(11-20) ordered Ga0.8Al0.2P surface (#160), 3.8 Å thin film
functional: PET-MAD-S 1.6+D3(BJ) (machine-learned potential)
surface energy: 0.88 J m-2

ScAuSi (P-62m)
functional: DFT-PBEsol
volume: 16.9 A^3/atom
expt.: ScAuSi (P-6m2): volume = 17.42 Å³/atom (diffraction)

(10-10) TaNb2C3 surface (#164), 8.2 Å thin film
functional: DFT-PBE
electron work function: 4.13 eV

(11-20) ordered Mg0.5Zn0.5Te surface (#156), 8.8 Å thin film
functional: WC
remark: doubtful: it includes the strain energy of another functional's geometry
surface energy: 0.33 J m-2

Cd2Zn2SeTe3 (#25)
functional: WC
volume: 29.9 A^3/atom

Cs4SnPbCl12 (#123)
functional: DFT-PBEsol
remark: doubtful
hole conductivity effective mass (directional harmonic mean): 1.691 mₑ

Ag6InSn (#123), neutral In monovacancy, cell size N_atoms = 32
functional: DFT (r2SCAN)
remark: doubtful
density of electronic states g(E) within roughly 0.4 eV on either side of the Fermi level: 0.266 states/eV per atom

(11-20) AlBNP surface (#156), 11.1 Å thin film
functional: DFT (r2SCAN)
conduction band minimum below the vacuum level: 3.24 eV

NbAlN2 (#164), neutral Nb-on-Al antisite, (0001) biaxial strain ε = +2.4% (indexed on the ordered crystal's axes), 36 atoms per cell, elemental reference states
functional: PET-OMAD-S (machine-learned potential)
formation energy: 0.75 eV

ordered Pt2Ge0.25Si0.75 (#12), Ga incorporated on the Si sublattice (site 1 of 2), Ga doping level: 16.7%
functional: DFT (r2SCAN)
unit-cell edge length a: 8.192 Å
lattice parameter b: 11.34 Å
c: 4.095 Å
average nearest-neighbor distance at the 8-coordinate dopant site: 2.526 Å
volumetric strain based on volume per atom: 0.393 %

HfNbC2 (#166), Mo incorporated on the Nb sublattice, 1 in every 7 substituted
functional: DFT (r2SCAN)
density of electronic states g(E) within roughly 0.4 eV on either side of the Fermi level: 0.304 states/eV per atom

IrO2 (P42/mnm), (001) surface, 7.9 Å film
functional: DFT-PBEsol
mean nearest-neighbour (NN) spacing: 1.925 Å
separation of the film's two opposite outermost atomic planes: 6.342 Å
shortest interatomic distance d_min: 1.891 Å

RbBSe3 (P21/c), (001) surface, 11.9 Å film
functional: HSE06@PBE
conduction band minimum below the vacuum level: 2.75 eV

HfZr2Si3N8 (#6)
functional: DFT-PBEsol
Debye temperature derived from elastic moduli: 396.4 K

(11-20) CSi3 surface (#156), 10.1 Å thin film
functional: DFT (LDA)
density of electronic states g(E) within roughly 0.2 eV on either side of the Fermi level: 0.181 states/eV per atom

Fe2CoNi (#44)
functional: DFT-PBE
formation enthalpy: 0.05 eV atom⁻¹